CsCl-type LiMg
functional: PBE
density of states within about 0.2 eV of the Fermi level: 0.418 states/eV per atom
mean Fermi velocity: 9.189 10⁵ m/s

PdO2 (space group P42/mnm)
functional: PBEsol
density of states within about 0.2 eV of the Fermi level: 0.769 states/eV per atom

NaCl-type tin antimonide
functional: PET-OMat-S (machine-learned potential)
volume: 29.5 Å³/atom
experimental value: volume 28.79 Å³/atom (diffraction)

CdMg3S3Te (space group P3m1), (0001) plane strained biaxially by -1%
functional: PET-MAD-S 1.6+D3(BJ) (machine-learned potential)
energy relative to the unstrained cell: 1.412 meV/atom
mean in-plane stress, positive in tension: -0.898 GPa

HfW2S3Se3, nanosheet, strained +1.5% along both in-plane axes
functional: PBEsol
mean distance to the nearest neighbour: 2.466 Å
height between the outermost atoms: 3.464 Å
shortest distance from W to its first shell of neighbours: 2.365 Å
longest distance from W to its first shell of neighbours: 2.588 Å

Sn2GeSi (space group P-4m2), (001) plane strained biaxially by +1%
functional: GFN1-xTB (tight binding)
remark: without LO-TO splitting
highest zone-center phonon frequency: 338 cm-1

NaH6SO6F (space group R3)
functional: LDA
hole mass (harmonic mean over directions): 5.133 m_e

K5AgS3 (space group P-62m), (0001) plane strained biaxially by +1.5%
functional: LDA
volume: 30.5 Å³/atom

LaMnAu2 (space group P4/mmm), +1% biaxial strain in the (001) plane
functional: PET-OMat-S (machine-learned potential)
volume: 21.6 Å³/atom

Ti4O5 (space group I4/m)
functional: LDA
density of states within about 0.2 eV of the Fermi level: 0.445 states/eV per atom

cattierite (cobalt disulfide), moments aligned ferromagnetically
functional: r2SCAN
net magnetic moment: 0.33 μB/atom
experimental value: CoS2 (pyrite, Pa-3): saturation moment per atom 0.293 μB

B6N5Sb (space group R32)
functional: rev-vdW-DF2
density: 3.089 g/cm³
mean distance to the nearest neighbour: 1.548 Å
lattice constant a: 4.739 Å
lattice constant c: 21.28 Å
mean distance from the Sb site to its 3 nearest neighbours: 1.966 Å

AgCuIn (space group Imm2), at a pressure of 3 GPa
functional: vdW-DF
density of states within about 0.2 eV of the Fermi level: 0.268 states/eV per atom
mean Fermi velocity: 11.76 10⁵ m/s

KBiO2 (space group R-3m)
functional: PBEsol
mean electron effective mass: 0.34 m_e

PbAl2S4 (space group Cccm), (001) plane strained biaxially by +2%
functional: LDA
mean electron effective mass: 0.52 m_e

thallium arsenic selenide (space group R3m), +2% equibiaxial strain in (10-10), other strain components zero
functional: HSE06@PBE
theoretical band gap: 1.55 eV
experimental value: unstrained Tl3AsSe3 (R3m): band gap 1.3 eV

Li6Mn5O10 (space group P1)
functional: PBE+U
net magnetic moment: 0.24 μB/atom

SnBiSbTe4 (space group I-4m2)
functional: LDA
formation energy: -0.05 eV/atom

LaAu2Si2 (space group I4/mmm)
functional: r2SCAN
remark: without LO-TO splitting
highest zone-center phonon frequency: 416 cm-1

high quartz (silica), (0001) plane strained biaxially by -0.8%
functional: PET-MAD-S 1.6 (machine-learned potential)
lowest optical phonon at the zone centre (negative if imaginary): -88.16 cm⁻¹

Al3PAsSb (space group P3m1), -1% uniaxial strain parallel to [11-20]
functional: PET-OMAD-S+D3(BJ) (machine-learned potential)
remark: without LO-TO splitting
highest zone-center phonon frequency: 432 cm-1

Sb2SiO5 (space group Cmc21)
functional: SevenNet-l3i5 (machine-learned potential)
remark: without LO-TO splitting
highest zone-center phonon frequency: 992 cm-1

Ge2Sb2S2Te3 (space group Cm), at a pressure of 4 GPa
functional: r2SCAN
lattice constant a: 12.69 Å
lattice constant b: 5.764 Å
lattice constant c: 9.042 Å
density: 5.858 g/cm³
mean distance to the nearest neighbour: 2.626 Å
shortest distance from Sb to its first shell of neighbours: 2.522 Å

TaNbN2 (space group P-6m2), -1% uniaxial strain along [0001]
functional: WC
remark: doubtful
density of states within about 0.2 eV of the Fermi level: 0.077 states/eV per atom

Zn4S2SeTe (space group P1), ordering with P1 symmetry, 58% of pairs unlike
functional: r2SCAN
hole mass (harmonic mean over directions): 0.313 m_e

NbTiMo2Te8 (space group Pmm2)
functional: r2SCAN
remark: doubtful: it includes the strain energy of another functional's geometry
formation energy: -0.42 eV/atom

Na2Cl3 (space group R-3c)
functional: rSCAN
density of states within about 0.2 eV of the Fermi level: 0.722 states/eV per atom

Co3Pt2Pd3 (space group P4mm), keeping the Co3Pt2Ni3 lattice
functional: PBEsol
mean distance to the nearest neighbour: 2.462 Å
mean distance from the Pd site to its 12 nearest neighbours: 2.600 Å

Sc2GaAlO6 (space group Cm)
functional: r²SCAN+rVV10
theoretical band gap: 4.27 eV

Sn2Cd2Se3Te (space group Pmmm)
functional: PBE
lattice constant a: 4.248 Å
lattice constant b: 5.935 Å
lattice constant c: 8.552 Å
density: 6.368 g/cm³
mean distance to the nearest neighbour: 2.948 Å
shortest distance from Sn to its first shell of neighbours: 2.927 Å

RuCo (space group P3m1), -2% biaxial strain in the (0001) plane
functional: PBEsol
theoretical band gap: 0.00 eV

SrPbZr2O6 (space group I-42m)
functional: PBEsol
remark: doubtful
mean electron effective mass: 0.50 m_e